Q: What does rSCAN give for hexagonal BN (+2% (0001) biaxial strain, out-of-plane dimension fixed)?
A: The computed smallest valence-to-conduction band gap at the same k-point is 3.957 eV.
Experiment gives BN (hexagonal (layered), P63/mmc) a smallest direct gap of 6.42 eV (film, 300 K, photocurrent excitation spectroscopy).

Task: estimate the PBE result for N3 Ti2 Zr1 in I4/mmm (uniaxial strain ε = -4.5% along [100]).
Answer: DOS within ~0.2 eV of E_F 0.382 states/eV per atom, E_strain 29.67 meV per atom and σ (uniaxial, tension positive) -19.79 GPa